DFT results

Dy2Ga2As [R-3m] by PET-OMat -> thermal pressure coefficient at 300 K from a machine-learning potential 2.57 MPa/K
MgPdPtSn2 [P3m1] by DFT-r2SCAN -> calculated band-gap energy 0.00 eV
LiBF$_{4}$ [#141] by DFT-r2SCAN -> cell volume per atom 9.5 Å3/atom; vs experiment: LiBF4 (P3121): volume 12.67 Å³/atom (200 K, diffraction)
KNaRh$_{2}$O$_{4}$ [#10], temperature: 300 by Boltzmann equation in PET-MAD (on a structure that the potential relaxed and DFT didn't) -> isotropic average of the lattice thermal conductivity κ$_{l}$ at 300 K from MLP-based BTE calculations 14.90 W m⁻¹ K⁻¹, κ$_{L}$ along the highest-κ$_{L}$ direction (BTE, MLIP, 300 K) 21.20 W m⁻¹ K⁻¹, lowest directional lattice thermal conductivity at 300 K from the Boltzmann transport equation with a machine-learning interatomic potential 5.50 W m⁻¹ K⁻¹, κ$_{ph}$ anisotropy ratio (max/min, 300 K, MLFF + BTE) 3.90, direction-averaged LTC in the isotopically pure limit at 300 K (MLP-based phonon BTE) 15.00 W m⁻¹ K⁻¹, phonon ⟨Γ/ω⟩ at 300 K (MLIP, BTE) 1.2 %